Simulation summary

SrSi4O9 (P-6c2, no. 188); r2SCAN meta-GGA; static k value 8.7
BAl3P3As (P3m1, no. 156); r2SCAN meta-GGA; calculated density 2.843 g/cm³; ⟨d_NN⟩ 2.244 Å; lattice constant a 3.740 Å; length of lattice vector c 12.52 Å; average distance from the B site to its 4 nearest neighbors 2.186 Å
PdAuIn2 (P4/mmm); DFT (PBEsol) (remark: without LO-TO splitting); highest Γ-point phonon frequency 157 cm⁻¹
C54-TiSi2; r2SCAN meta-GGA; lattice constant a 4.776 Å; b-axis length 8.225 Å; length of lattice vector c 8.528 Å; calculated density 4.125 g/cm³; ⟨d_NN⟩ 2.529 Å; shortest Ti–neighbor distance in the first coordination shell 2.548 Å [measured: a = 4.8, b = 8.27, c = 8.55 Å (quoted from Rosenkranz and Frommeyer, on the paper's own axes), density 3.9 g/cm³ (orthorhombic)]
ScRh3B2 (scandium rhodium boride) (P6/mmm, no. 191); r2SCAN meta-GGA; mean atomic volume 12.5 Å^3/atom
HgZnSeS (Cc, no. 9); DFT (PBEsol) (remark: without LO-TO splitting); highest Γ-point phonon frequency 308 cm⁻¹
SrAgIn2 intermetallic (R3m, no. 160); r2SCAN meta-GGA; phonon-limited in-plane resistivity ρ_ab at 300 K 19.29 μΩ cm; ρ_c (phonon-limited, 300 K) 41.92 μΩ cm; λ_ep 0.492; average distance an electron travels between collisions at 300 K 9.100 nm
ZrTiNi2Ge2 (zirconium titanium nickel germanide) (R3m, no. 160); HSE06 hybrid DFT; lattice constant a 4.045 Å; calculated density 7.098 g/cm³; ⟨d_NN⟩ 2.425 Å; mean Zr–neighbor distance (4 nearest neighbors) 2.511 Å
Mg2PbS3 (magnesium lead sulfide) (P-3m1, no. 164); DFT-LDA (remark: doubtful: it includes the strain energy of another functional's geometry); formation energy from the elements -1.21 eV per atom
Ag2ZnSnS4 (silver zinc tin sulfide) (Pc, no. 7), +0.75% (001) biaxial strain; N12; mean atomic volume 22.7 Å^3/atom
Ti2AuZn intermetallic (I4/mmm, no. 139); PET-OMat-S (machine-learned potential) (remark: without LO-TO splitting); highest Γ-point phonon frequency 214 cm⁻¹
C15 TaV2 (Fd-3m), -1% uniaxial strain along [110]; r²SCAN+SOC; density of states within about 0.2 eV of the Fermi energy 1.319 states/eV per atom; strain energy per atom 0.470 meV per atom; tension-positive uniaxial stress -1.060 GPa
YInN2 (yttrium indium nitride) (I41/amd, no. 141); r2SCAN meta-GGA; calculated density 7.005 g/cm³; ⟨d_NN⟩ 2.313 Å; lattice constant a 4.853 Å; length of lattice vector c 9.329 Å; average distance from the Y site to its 6 nearest neighbors 2.408 Å
Na2TlInCl4 (sodium thallium indium chloride) (P2/m, no. 10); MACE-MPA-0 (machine-learned potential); Hill-averaged shear modulus G_H 8.75 GPa; Hill-averaged Young's modulus 22.84 GPa; Poisson's ratio (Hill) 0.305; polycrystalline longitudinal sound velocity 2.914 km/s; polycrystalline transverse sound velocity 1.544 km/s; Debye temperature derived from elastic moduli 167.9 K
Sn2Te2Se (C2/m, no. 12); HSE06 hybrid DFT; density of states within about 0.4 eV of the Fermi energy 0.388 states/eV per atom
LuAlTa2O8 (lutetium aluminum tantalum oxide) (P2/m, no. 10); r2SCAN meta-GGA; calculated density 8.336 g/cm³; ⟨d_NN⟩ 1.966 Å; lattice constant a 4.667 Å; b-axis length 3.101 Å; length of lattice vector c 9.523 Å; interaxial angle β in the conventional cell 90.80 degrees
ZrMo2N3 (zirconium molybdenum nitride) (P4/mmm, no. 123); r²SCAN+rVV10; formation energy from the elements -0.80 eV per atom
TaWMo2N4 (tantalum tungsten molybdenum nitride) (P-3m1, no. 164), at 6 gigapascals; r2SCAN meta-GGA; intrinsic resistivity at 300 K 15.8 μΩ cm
CaMgPd2Ge2 (calcium magnesium palladium germanide) (P-3m1, no. 164); r2SCAN meta-GGA; density of states within about 0.2 eV of the Fermi energy 0.410 states/eV per atom; unscreened plasma energy averaged over polarisation directions 5.602 eV; Drude plasma frequency for light polarized in the basal plane 6.537 eV; Drude plasma frequency for light polarized along c 2.949 eV; bulk resistivity × MFP, directional mean 11.97 10⁻¹⁶ Ω m²; ρλ perpendicular to the c-axis 9.192 10⁻¹⁶ Ω m²
RbGaSbH (P3m1, no. 156); HSE06 hybrid DFT; calculated electronic band gap 1.37 eV
Mg6PtIn2 intermetallic (P-62m, no. 189); MACE-MPA-0 (machine-learned potential); formation energy from the elements -0.32 eV per atom
beta-PbO2 (P42/mnm), +1.2% biaxial strain in the (100) plane; HSE06 hybrid DFT; calculated E_g (direct) 0.452 eV; strain energy per atom 1.730 meV per atom; average in-plane normal stress (+ tensile, − compressive) 1.845 GPa
Fe3Al2Pb (P-6m2); r²SCAN+rVV10; net magnetization 1.00 μ_B/atom
Li2SnO3 (lithium tin oxide) (Cmc21, no. 36); DFT (PBEsol); mean atomic volume 11.9 Å^3/atom
tetradymite-type Bi2Te2Se (R-3m, no. 166), +1.8% shear deformation between [11-20] and [1-100]; rev-vdW-DF2; strain energy per atom 0.910 meV per atom; shear stress τ 0.477 GPa
RbAuSe2 (rubidium gold selenide) (P4/mbm, no. 127); DFT (PBEsol); reciprocal of the direction-averaged inverse hole effective mass 4.201 m_0; Hill-averaged shear modulus G_H 11.34 GPa; Hill-averaged Young's modulus 29.15 GPa; elastic constant C11 28.34 GPa; elastic constant C12 13.47 GPa; elastic constant C13 12.85 GPa
Ba3TiSn2O9 (P-3m1); DFT (PBEsol); elastic constant C44 99.90 GPa; Poisson's ratio (Hill) 0.240; polycrystalline longitudinal sound velocity 6.544 km/s; polycrystalline transverse sound velocity 3.826 km/s; Debye temperature derived from elastic moduli 530.7 K
Cs2Rb2Au2HCl (P2/m, no. 10); PET-OMat-S (machine-learned potential); polycrystalline transverse sound velocity 1.113 km/s; Debye temperature derived from elastic moduli 106.0 K
MoW3 intermetallic (Immm, no. 71), -2% (010) biaxial strain; r2SCAN meta-GGA (remark: without LO-TO splitting); highest Γ-point phonon frequency 271 cm⁻¹
K5BrI4 (I4/mmm); r2SCAN meta-GGA; electron band mass 0.36 m_0
InB3P2Sb2 (P3m1); r2SCAN meta-GGA; density of states within about 0.2 eV of the Fermi energy 0.119 states/eV per atom
V2RhPt (P4/mmm); GAM; density of states within about 0.4 eV of the Fermi energy 0.994 states/eV per atom